Simulation summary

vacancy-ordered double perovskite Cs2PtCl6 (space group Fm-3m) was studied in r²SCAN, where its computed Eg^dir equals 2.266 eV. In experiments on it, the optical gap is 2.16 eV (powder).